{"compound": "Ta2N (ditantalum nitride)", "space_group": "P-3m1, trigonal", "method": "DFT-PBEsol", "lattice constant a [Å]": 3.079, "unit cell dimension c [Å]": 4.819, "volumetric mass density [g/cc]": 15.77, "⟨dNN⟩ [Å]": 2.157, "lab value": "a = 3.048, c = 4.918 Å (Mo2C type, pseudohexagonal); Ta2N (hexagonal, P63/mmc): density = 15600 kg/m³"}
{"compound": "LiInMn4O10", "space_group": "Pm", "method": "PBE+U", "lattice constant a [Å]": 4.871, "cell parameter along the b axis [Å]": 3.568, "unit cell dimension c [Å]": 11.50, "β (conventional cell) [degrees]": 92.80}
{"compound": "ordered AlP0.25Sb0.25As0.5", "space_group": "I-4, tetragonal", "system": "+0.8% biaxial strain parallel to (001)", "method": "DFT-PBEsol", "lattice constant a [Å]": 5.795, "unit cell dimension c [Å]": 11.38, "volumetric mass density [g/cc]": 3.567, "⟨dNN⟩ [Å]": 2.453, "minimum first-shell distance around As [Å]": 2.458, "maximum distance from As to its first-shell neighbors [Å]": 2.495}
{"compound": "ordered Hf0.4Zr0.4Ti0.2N", "space_group": "R-3m, rhombohedral", "system": "+1% biaxial strain parallel to (0001)", "method": "DFT-PBEsol", "lattice constant a [Å]": 3.191, "unit cell dimension c [Å]": 38.34, "volumetric mass density [g/cc]": 9.682, "⟨dNN⟩ [Å]": 2.228, "minimum first-shell distance around N [Å]": 2.192, "maximum distance from N to its first-shell neighbors [Å]": 2.301}
{"compound": "AlCoTi4N2", "space_group": "P-6m2, hexagonal", "system": "+1.5% uniaxial deformation along [0001]", "method": "DFT-r2SCAN", "lattice constant a [Å]": 2.942, "unit cell dimension c [Å]": 13.25, "volumetric mass density [g/cc]": 5.105, "⟨dNN⟩ [Å]": 2.239, "minimum first-shell distance around Ti [Å]": 2.077, "maximum distance from Ti to its first-shell neighbors [Å]": 2.096}
{"compound": "kesterite-type CZTS", "method": "DFT-PBE", "lattice constant a [Å]": 5.472, "unit cell dimension c [Å]": 10.94, "volumetric mass density [g/cc]": 4.455, "⟨dNN⟩ [Å]": 2.345, "lab value": "a = 5.419, c = 10.854 Å (powder, stoichiometric, cooled at 1 K/h), density = 4.56 g/cm³ (kesterite)"}
{"compound": "ordered Sc0.8In0.2N", "space_group": "R-3m, rhombohedral", "system": "-2% biaxial strain parallel to (0001)", "method": "DFT (LDA)", "lattice constant a [Å]": 3.109, "unit cell dimension c [Å]": 38.93, "volumetric mass density [g/cc]": 5.574, "⟨dNN⟩ [Å]": 2.204, "minimum first-shell distance around N [Å]": 2.184, "maximum distance from N to its first-shell neighbors [Å]": 2.263}
{"compound": "HfAl2SrO6", "space_group": "R32, rhombohedral", "method": "DFT-PBEsol", "lattice constant a [Å]": 5.253, "unit cell dimension c [Å]": 12.73, "volumetric mass density [g/cc]": 6.816, "⟨dNN⟩ [Å]": 1.953, "minimum first-shell distance around O [Å]": 1.852, "maximum distance from O to its first-shell neighbors [Å]": 2.049}
{"compound": "MnP-type palladium monosilicide", "method": "DFT-PBEsol", "lattice constant a [Å]": 5.552, "cell parameter along the b axis [Å]": 3.456, "unit cell dimension c [Å]": 6.085, "volumetric mass density [g/cc]": 7.653, "⟨dNN⟩ [Å]": 2.432, "smallest separation between any palladium atom and another atom [Å]": 2.432, "lab value": "a = 5.617, b = 3.391, c = 6.153 Å (diffraction, on the paper's own axes), density = 7.69 g/cm³"}
{"compound": "MgZn2O3", "space_group": "C2/m", "system": "+0.75% biaxial strain in the (001) plane", "method": "DFT-PBEsol", "lattice constant a [Å]": 15.74, "cell parameter along the b axis [Å]": 3.034, "unit cell dimension c [Å]": 5.188, "volumetric mass density [g/cc]": 5.784, "⟨dNN⟩ [Å]": 2.124, "minimum first-shell distance around O [Å]": 2.115}
{"compound": "Cu3Se2", "space_group": "P-421m, tetragonal", "method": "DFT-r2SCAN", "lattice constant a [Å]": 6.331, "unit cell dimension c [Å]": 4.323, "volumetric mass density [g/cc]": 6.681, "⟨dNN⟩ [Å]": 2.437, "minimum first-shell distance around Cu [Å]": 2.416, "maximum distance from Cu to its first-shell neighbors [Å]": 2.638, "lab value": "a = 6.402, c = 4.276 Å (umangite, tetragonal), density = 6.604 g/cm³ (umangite, tetragonal, 298 K, natural mineral)"}
{"compound": "Pb3SeTe2", "space_group": "I4/mmm", "method": "DFT-PBEsol", "lattice constant a [Å]": 4.485, "unit cell dimension c [Å]": 18.97, "volumetric mass density [g/cc]": 8.319, "⟨dNN⟩ [Å]": 3.107}
{"compound": "Ta3NbO10", "space_group": "Pm", "system": "at 10 GPa", "method": "DFT-PBEsol", "lattice constant a [Å]": 3.831, "cell parameter along the b axis [Å]": 3.778, "unit cell dimension c [Å]": 12.78, "volumetric mass density [g/cc]": 7.142, "⟨dNN⟩ [Å]": 1.881, "minimum first-shell distance around O [Å]": 1.800}
{"compound": "FeCo", "space_group": "R-3m, rhombohedral", "method": "DFT-PBEsol", "lattice constant a [Å]": 2.489, "unit cell dimension c [Å]": 12.08, "volumetric mass density [g/cc]": 8.820, "⟨dNN⟩ [Å]": 2.474, "minimum first-shell distance around Co [Å]": 2.474, "maximum distance from Co to its first-shell neighbors [Å]": 2.489, "lab value": "FeCo (phase not stated): density = 8.3 g/cm³ (Permendur, nominal 50% Co)"}
{"compound": "ReWTe4", "space_group": "P-6m2, hexagonal", "system": "at 3 GPa", "method": "r2SCAN+rVV10", "lattice constant a [Å]": 3.562, "unit cell dimension c [Å]": 13.34, "volumetric mass density [g/cc]": 9.975, "⟨dNN⟩ [Å]": 2.694, "minimum first-shell distance around Te [Å]": 2.665, "maximum distance from Te to its first-shell neighbors [Å]": 2.722}
{"compound": "monoclinic Sn5Cu6", "system": "-1.5% biaxial strain parallel to (001)", "method": "DFT-r2SCAN", "lattice constant a [Å]": 10.83, "cell parameter along the b axis [Å]": 7.172, "unit cell dimension c [Å]": 9.942, "volumetric mass density [g/cc]": 8.470, "⟨dNN⟩ [Å]": 2.571, "minimum first-shell distance around Cu [Å]": 2.491, "lab value": "Sn5Cu6 (C2/c): a = 11.022, b = 7.282, c = 9.827 Å (on the paper's own axes); unstrained Sn5Cu6 (NiAs type, P63/mmc): density = 8.28 g/cm³"}
{"compound": "GaMnSrF7", "space_group": "C2, monoclinic", "method": "PBE+U", "lattice constant a [Å]": 11.11, "cell parameter along the b axis [Å]": 10.13, "unit cell dimension c [Å]": 5.553, "β (conventional cell) [degrees]": 119.2}
{"compound": "ordered Zr0.5Ti0.5N", "space_group": "R-3m, rhombohedral", "system": "-1% biaxial strain parallel to (0001)", "method": "DFT (LDA)", "lattice constant a [Å]": 3.057, "unit cell dimension c [Å]": 15.21, "volumetric mass density [g/cc]": 6.763, "⟨dNN⟩ [Å]": 2.146, "minimum first-shell distance around Ti [Å]": 2.118, "maximum distance from Ti to its first-shell neighbors [Å]": 2.118}
{"compound": "dhcp aluminum", "method": "DFT-r2SCAN", "lattice constant a [Å]": 2.809, "unit cell dimension c [Å]": 9.315, "volumetric mass density [g/cc]": 2.817, "⟨dNN⟩ [Å]": 2.809, "smallest separation between any aluminum atom and another atom [Å]": 2.809, "lab value": "Al (fcc, Fm-3m): density = 2.71 g/cm³ (293 K)"}
{"compound": "HfSi2O6", "space_group": "C222, orthorhombic", "system": "at 2 GPa", "method": "DFT-PBEsol", "lattice constant a [Å]": 5.155, "cell parameter along the b axis [Å]": 9.747, "unit cell dimension c [Å]": 5.955, "volumetric mass density [g/cc]": 3.670, "⟨dNN⟩ [Å]": 1.649}
{"compound": "Sb4Se3S3", "space_group": "Pmn21", "system": "-2.4% biaxial strain in the (010) plane", "method": "PBE+D3(BJ)", "lattice constant a [Å]": 3.822, "cell parameter along the b axis [Å]": 11.80, "unit cell dimension c [Å]": 10.87, "volumetric mass density [g/cc]": 5.556, "⟨dNN⟩ [Å]": 2.607, "minimum first-shell distance around Se [Å]": 2.648}
{"compound": "MgCaF4", "space_group": "P4/mmm, tetragonal", "method": "DFT-PBEsol", "lattice constant a [Å]": 3.656, "unit cell dimension c [Å]": 5.245, "volumetric mass density [g/cc]": 3.326, "⟨dNN⟩ [Å]": 2.217}
{"compound": "VTa3Ti4C8", "space_group": "C2/m, monoclinic", "system": "-2.4% uniaxial deformation along [001]", "method": "DFT-r2SCAN", "lattice constant a [Å]": 10.73, "cell parameter along the b axis [Å]": 6.211, "unit cell dimension c [Å]": 5.220, "volumetric mass density [g/cc]": 8.900, "⟨dNN⟩ [Å]": 2.147, "minimum first-shell distance around Ta [Å]": 2.172}
{"compound": "VPtTe4", "space_group": "P2/m", "system": "-2% biaxial strain in the (001) plane", "method": "PBE+D3(BJ)", "lattice constant a [Å]": 5.534, "cell parameter along the b axis [Å]": 3.758, "unit cell dimension c [Å]": 7.003, "volumetric mass density [g/cc]": 8.630, "⟨dNN⟩ [Å]": 2.687, "minimum first-shell distance around Te [Å]": 2.672}
{"compound": "CuSbS2", "space_group": "R3m", "method": "DFT-r2SCAN", "lattice constant a [Å]": 3.743, "unit cell dimension c [Å]": 21.65, "volumetric mass density [g/cc]": 4.730, "⟨dNN⟩ [Å]": 2.365, "minimum first-shell distance around Sb [Å]": 2.731, "maximum distance from Sb to its first-shell neighbors [Å]": 2.736, "lab value": "CuSbS2 (orthorhombic, Pnma): density = 4.98 g/cm³"}
{"compound": "ordered LiGa0.5Al0.5O2", "space_group": "Pc, monoclinic", "system": "+3% biaxial strain parallel to (001)", "method": "DFT-PBEsol", "lattice constant a [Å]": 5.103, "cell parameter along the b axis [Å]": 6.520, "unit cell dimension c [Å]": 5.228, "volumetric mass density [g/cc]": 3.333, "⟨dNN⟩ [Å]": 1.857, "minimum first-shell distance around O [Å]": 1.776}
{"compound": "MgH2MoO5", "space_group": "P-1, triclinic", "system": "+1% uniaxial deformation along [001]", "method": "DFT-PBE", "lattice constant a [Å]": 5.737, "cell parameter along the b axis [Å]": 5.852, "unit cell dimension c [Å]": 7.068, "volumetric mass density [g/cc]": 3.031, "⟨dNN⟩ [Å]": 1.544, "minimum first-shell distance around Mg [Å]": 2.078, "lab value": "MgH2MoO5 (P-1): a = 5.662, b = 5.861, c = 6.869 Å (diffraction, on the paper's own axes)"}
{"compound": "ScSbS3", "space_group": "Cm, monoclinic", "system": "at 1 GPa", "method": "PBE+D3(BJ)", "lattice constant a [Å]": 12.79, "cell parameter along the b axis [Å]": 3.562, "unit cell dimension c [Å]": 8.817, "volumetric mass density [g/cc]": 4.347, "⟨dNN⟩ [Å]": 2.537, "mean distance between the S site and its first-shell neighbors [Å]": 2.714}
{"compound": "rock-salt lithium hydride", "method": "DFT-PBEsol", "lattice constant a [Å]": 3.973, "volumetric mass density [g/cc]": 0.842, "⟨dNN⟩ [Å]": 1.986, "minimum first-shell distance around H [Å]": 1.986, "maximum distance from H to its first-shell neighbors [Å]": 1.986, "lab value": "a = 4.083 Å (fcc), density = 0.78 g/cm³ (relative density)"}
{"compound": "Nb3Ag2S6Te", "space_group": "Amm2, orthorhombic", "system": "+3% biaxial strain parallel to (001)", "method": "DFT-r2SCAN", "lattice constant a [Å]": 8.468, "cell parameter along the b axis [Å]": 10.27, "unit cell dimension c [Å]": 5.676, "volumetric mass density [g/cc]": 5.479, "⟨dNN⟩ [Å]": 2.521, "minimum first-shell distance around Ag [Å]": 2.667}
{"compound": "WMoO6", "space_group": "P21", "system": "+3% uniaxial strain along [010]", "method": "DFT-PBEsol", "lattice constant a [Å]": 3.874, "cell parameter along the b axis [Å]": 7.817, "unit cell dimension c [Å]": 7.399, "volumetric mass density [g/cc]": 5.570, "⟨dNN⟩ [Å]": 1.788}
{"compound": "Ag3Au", "space_group": "Cmmm, orthorhombic", "method": "DFT-PBE", "lattice constant a [Å]": 5.879, "cell parameter along the b axis [Å]": 8.341, "unit cell dimension c [Å]": 2.908, "volumetric mass density [g/cc]": 12.13, "⟨dNN⟩ [Å]": 2.908, "minimum first-shell distance around Ag [Å]": 2.908}